GdNiSi3 (Cmmm) / the Hubbard-I limit (on PBEsol, with multiplets scaled to measurement) / valence of the f ion in the Hubbard-I limit 3 / Hubbard-I charge-transfer energy ΔCT (filled bands → f shell) 5.3 eV
Ce₅Nb₂O₁₂ (C2/m) / the Hubbard-I limit (on PBEsol, with multiplets scaled to measurement) / valence of the f ion in the Hubbard-I limit 3 / Hubbard-I charge-transfer energy ΔCT (filled bands → f shell) 7.0 eV